DFT results

LaYCo10 (Pmmm)
functional: PBE
magnetic moment: 1.18 μB/atom

BaSrTi2O6 (Pmm2), at 6 GPa
functional: PET-OMAD-S+D3(BJ) (machine-learned potential)
volume: 11.5 Å³/atom

NaCuO (P4/mmm)
functional: PBE
electron effective mass: 0.54 m_e

TaSiC2 (P3m1), +1.2% biaxial strain in the (0001) plane
functional: PBEsol
strain normal to the (0001) plane: -0.652 %

Al2NP (P3m1), +1% biaxial strain in the (0001) plane
functional: AM05
remark: without LO-TO splitting
highest zone-center phonon: 646 cm-1

ZrReB4 (P-6m2)
functional: SevenNet-l3i5 (machine-learned potential)
volume: 10.2 Å³/atom

Mg3HgO4 (Cmmm)
functional: PET-OMAD-S (machine-learned potential)
volume: 10.7 Å³/atom

Cs3ScI6 (Fm-3m)
functional: LDA
remark: doubtful: it includes the strain energy of another functional's geometry
formation energy: -1.66 eV/atom

BiTeCl, ultrathin sheet
functional: HSE06
ionization potential: 6.57 eV

ScAlN2 (R-3m)
functional: r²SCAN
remark: without LO-TO splitting
highest zone-center phonon: 702 cm-1

vacancy-ordered double perovskite Cs2SnCl6, +1.2% biaxial strain in the (001) plane
functional: r²SCAN
volume: 32.4 Å³/atom
expt.: unstrained Cs2SnCl6 (Fm-3m): volume = 30.97 Å³/atom (diffraction)

MoAg (Cmmm), +2% biaxial strain in the (100) plane
functional: PBE
theoretical band gap: 0.00 eV

Ni8GeSi7 (Pm), +4.5% uniaxial strain along [100], other dimensions held
functional: r²SCAN
density of states within about 0.4 eV of the Fermi level: 0.275 states/eV per atom
uniaxial stress, positive in tension: 11.46 GPa

Al4TeSeP2 (Fmm2)
functional: LDA
density of states within about 0.2 eV of the Fermi level: 0.300 states/eV per atom

SnPbZrNbO6 (Imm2), -1.5% uniaxial strain along [100]
functional: PBEsol
volume: 13.8 Å³/atom

Ta4MoC5 (C2/m)
functional: PET-OMAD-S (machine-learned potential)
volume: 10.8 Å³/atom